Calculated properties

| formula | symmetry | case | lab value | functional | result |
|---|---|---|---|---|---|
| C3H3IO2 | Cmce | at p = 0.5 GPa | C3H3IO2 (Cmce): a = 6.484, b = 5.637, c = 27.519 Å (213 K, diffraction, on the paper's own axes) | r2SCAN+D3(BJ) | cell length a 6.105 Å; unit cell dimension b 5.528 Å; unit-cell edge length c 27.27 Å; crystal density 2.857 g/cm³; average nearest-neighbour interatomic distance 1.211 Å; shortest H nearest-neighbour distance 1.011 Å |
| Pt8SeS7 | P1 | -0.8% strain applied along the [010] axis | - | HSE06 hybrid DFT | cell length a 6.469 Å; unit cell dimension b 6.431 Å; unit-cell edge length c 6.648 Å; crystal density 11.19 g/cm³; average nearest-neighbour interatomic distance 2.321 Å; shortest S nearest-neighbour distance 2.296 Å |
| Ce2FeGe4 | Amm2 | -1% uniaxial strain along [100] | - | DFT (PBEsol) | cell length a 4.078 Å; unit cell dimension b 4.168 Å; unit-cell edge length c 15.94 Å; crystal density 7.683 g/cm³; average nearest-neighbour interatomic distance 2.559 Å; shortest Fe nearest-neighbour distance 2.302 Å |
| Ba3Ni2O6 | I4/mmm | - | - | r2SCAN meta-GGA | cell length a 3.902 Å; unit-cell edge length c 21.58 Å; crystal density 6.321 g/cm³; average nearest-neighbour interatomic distance 2.158 Å; shortest Ba nearest-neighbour distance 2.724 Å; longest Ba bond length in the first coordination shell 2.802 Å |
| Cd4S3Te | Pm | - | - | DFT (PBEsol) | cell length a 6.909 Å; unit cell dimension b 4.235 Å; unit-cell edge length c 7.337 Å; crystal density 5.209 g/cm³; average nearest-neighbour interatomic distance 2.552 Å; β (conventional cell) 90.13 deg |
| Co4NiCu3 | R-3m | at 5 GPa | - | DFT (PBEsol) | cell length a 4.926 Å; unit-cell edge length c 12.07 Å; crystal density 9.524 g/cm³; average nearest-neighbour interatomic distance 2.463 Å; shortest Co nearest-neighbour distance 2.463 Å; longest Co bond length in the first coordination shell 2.464 Å |
| Ti3O | R32 | at p = 2 GPa | - | r2SCAN meta-GGA | cell length a 5.117 Å; unit-cell edge length c 28.51 Å; crystal density 4.919 g/cm³; average nearest-neighbour interatomic distance 2.064 Å; shortest O nearest-neighbour distance 2.063 Å; longest O bond length in the first coordination shell 2.068 Å |
| SiC | P-4m2 | - | SiC (4H, P63mc): density 3.2 g/cm³ | r2SCAN meta-GGA | cell length a 2.926 Å; unit-cell edge length c 9.887 Å; crystal density 3.146 g/cm³; average nearest-neighbour interatomic distance 1.800 Å; shortest C nearest-neighbour distance 1.708 Å; longest C bond length in the first coordination shell 1.863 Å |
| FePt3Ni12 | P4/mmm | at p = 8 GPa | - | r2SCAN meta-GGA | cell length a 3.563 Å; unit-cell edge length c 14.18 Å; crystal density 12.41 g/cm³; average nearest-neighbour interatomic distance 2.489 Å; shortest Pt nearest-neighbour distance 2.519 Å; longest Pt bond length in the first coordination shell 2.554 Å |
| Sr2W3O8 | C2/m | ε_biax = -2.4% in the (010) plane | - | r2SCAN meta-GGA | cell length a 12.03 Å; unit cell dimension b 5.975 Å; unit-cell edge length c 4.837 Å; crystal density 8.418 g/cm³; average nearest-neighbour interatomic distance 2.071 Å; shortest W nearest-neighbour distance 2.003 Å |
| HfCoGe | Pnma | ε_biax = -1.2% in the (001) plane | - | r2SCAN meta-GGA | cell length a 6.367 Å; unit cell dimension b 3.840 Å; unit-cell edge length c 7.207 Å; crystal density 11.69 g/cm³; average nearest-neighbour interatomic distance 2.482 Å; shortest Co nearest-neighbour distance 2.363 Å |
| HfZr2Co9 | R-3m | -2% biaxial strain in the (0001) plane | - | r2SCAN meta-GGA | cell length a 4.630 Å; unit-cell edge length c 23.85 Å; crystal density 10.03 g/cm³; average nearest-neighbour interatomic distance 2.419 Å; shortest Hf nearest-neighbour distance 2.673 Å; longest Hf bond length in the first coordination shell 3.275 Å |
| Cs2AgAuS2 | P-6m2 | P-6m2 order with 0% unlike pairs | - | DFT (PBEsol) | cell length a 4.307 Å; unit-cell edge length c 10.49 Å; crystal density 6.254 g/cm³; average nearest-neighbour interatomic distance 2.859 Å |
| Sn4Ge3Si3 | Imm2 | - | - | r2SCAN meta-GGA | cell length a 4.197 Å; unit cell dimension b 4.218 Å; unit-cell edge length c 29.91 Å; crystal density 4.874 g/cm³; average nearest-neighbour interatomic distance 2.547 Å; shortest Si nearest-neighbour distance 2.442 Å |
| F | Pbca | - | F2 (solid): density 1.9 g/cm³ | rVV10 | cell length a 5.858 Å; unit cell dimension b 5.972 Å; unit-cell edge length c 6.423 Å; crystal density 2.246 g/cm³; average nearest-neighbour interatomic distance 1.439 Å |
| Pb3CdS4 | Amm2 | - | - | r2SCAN+rVV10 | cell length a 8.350 Å; unit cell dimension b 4.003 Å; unit-cell edge length c 11.85 Å; crystal density 7.227 g/cm³; average nearest-neighbour interatomic distance 2.688 Å |
| VPtSe3Te | Cm | - | - | r2SCAN+D3(BJ) | cell length a 13.14 Å; unit cell dimension b 3.675 Å; unit-cell edge length c 6.048 Å; crystal density 7.627 g/cm³; average nearest-neighbour interatomic distance 2.486 Å; β (conventional cell) 114.5 deg |
| Cu4ScInAl2S4Se4 | C2 | +1% biaxial strain in the (100) plane | - | r2SCAN meta-GGA | cell length a 7.789 Å; unit cell dimension b 11.26 Å; unit-cell edge length c 7.834 Å; crystal density 4.409 g/cm³; average nearest-neighbour interatomic distance 2.345 Å; shortest Al nearest-neighbour distance 2.285 Å |
| Ru5Pt4 | I4/mmm | +2% strain applied along the [110] axis | - | r2SCAN meta-GGA | cell length a 8.240 Å; unit-cell edge length c 3.814 Å; crystal density 16.49 g/cm³; average nearest-neighbour interatomic distance 2.660 Å; shortest Pt nearest-neighbour distance 2.670 Å; longest Pt bond length in the first coordination shell 2.892 Å |
| FeIr2Co | Pmmn | ε_biax = +2% in the (001) plane | - | DFT (PBEsol) | cell length a 4.240 Å; unit cell dimension b 5.417 Å; unit-cell edge length c 4.369 Å; crystal density 16.52 g/cm³; average nearest-neighbour interatomic distance 2.534 Å; shortest Fe nearest-neighbour distance 2.534 Å |
| Ti2BiSb3 | Fmm2 | - | - | r2SCAN meta-GGA | cell length a 5.838 Å; unit cell dimension b 9.643 Å; unit-cell edge length c 9.528 Å; crystal density 8.297 g/cm³; average nearest-neighbour interatomic distance 2.929 Å |
| W4S4Te3Se | Cm | -2.4% uniaxial strain along [010] | - | r2SCAN+D3(BJ) | cell length a 27.18 Å; unit cell dimension b 3.229 Å; unit-cell edge length c 5.752 Å; crystal density 8.921 g/cm³; average nearest-neighbour interatomic distance 2.511 Å; shortest W nearest-neighbour distance 2.422 Å |
| zinc-blende InN | - | - | a = 4.98 Å (3C, 298 K), density 6.97 g/cm³ (cubic, X-ray) | r2SCAN meta-GGA | cell length a 4.999 Å; crystal density 6.849 g/cm³; average nearest-neighbour interatomic distance 2.165 Å; shortest In nearest-neighbour distance 2.165 Å; longest In bond length in the first coordination shell 2.165 Å |
| SiGe3 | P3m1 | - | - | r2SCAN meta-GGA | cell length a 3.956 Å; unit-cell edge length c 13.00 Å; crystal density 4.636 g/cm³; average nearest-neighbour interatomic distance 2.420 Å; shortest Si nearest-neighbour distance 2.398 Å; longest Si bond length in the first coordination shell 2.423 Å |
| Nb5CN4 | R-3m | at p = 5 GPa | - | r2SCAN meta-GGA | cell length a 3.120 Å; unit-cell edge length c 38.07 Å; crystal density 8.264 g/cm³; average nearest-neighbour interatomic distance 2.186 Å; shortest Nb nearest-neighbour distance 2.168 Å; longest Nb bond length in the first coordination shell 2.266 Å |
| oxammite (C2H10N2O5) | - | ε_biax = +1.6% in the (100) plane | C2H10N2O5 (P21212): a = 8.027, b = 10.298, c = 3.816 Å (diffraction, on the paper's own axes) | HSE06+D3 | cell length a 7.817 Å; unit cell dimension b 10.42 Å; unit-cell edge length c 3.755 Å; crystal density 1.543 g/cm³; average nearest-neighbour interatomic distance 1.096 Å; shortest H nearest-neighbour distance 0.984 Å |
| FeZn2Al3Ga3 | P-62m | - | - | DFT (PBEsol) | cell length a 7.085 Å; unit-cell edge length c 3.119 Å; crystal density 5.839 g/cm³; average nearest-neighbour interatomic distance 2.537 Å |
| MnCo2Ni9 | P4/mmm | - | - | r2SCAN meta-GGA | cell length a 3.512 Å; unit-cell edge length c 10.54 Å; crystal density 8.953 g/cm³; average nearest-neighbour interatomic distance 2.466 Å |
| CrMoP2 | P-6m2 | P-6m2 ordering, 12% unlike pairs | - | r2SCAN meta-GGA | cell length a 3.166 Å; unit-cell edge length c 12.29 Å; crystal density 6.531 g/cm³; average nearest-neighbour interatomic distance 2.369 Å |
| Y6AsP4Bi | C2/m | +1.6% strain applied along the [001] axis | - | r2SCAN meta-GGA | cell length a 7.103 Å; unit cell dimension b 12.31 Å; unit-cell edge length c 7.233 Å; crystal density 5.258 g/cm³; average nearest-neighbour interatomic distance 2.837 Å; shortest Y nearest-neighbour distance 2.795 Å |
| Ca2Pt2Al | Immm | +1.5% strain applied along the [001] axis | - | r2SCAN meta-GGA | cell length a 4.109 Å; unit cell dimension b 5.699 Å; unit-cell edge length c 9.172 Å; crystal density 7.689 g/cm³; average nearest-neighbour interatomic distance 2.733 Å; shortest Al nearest-neighbour distance 2.510 Å |
| LiFeP | P4/nmm | at p = 1.5 GPa | LiFeP (anti-PbFCl structure, P4/nmm) at ambient pressure: a = 3.692, c = 6.031 Å | r2SCAN meta-GGA | cell length a 3.656 Å; unit-cell edge length c 5.784 Å; crystal density 4.027 g/cm³; average nearest-neighbour interatomic distance 2.316 Å; ⟨dNN⟩ (Li site, 18-fold coordination) 3.036 Å |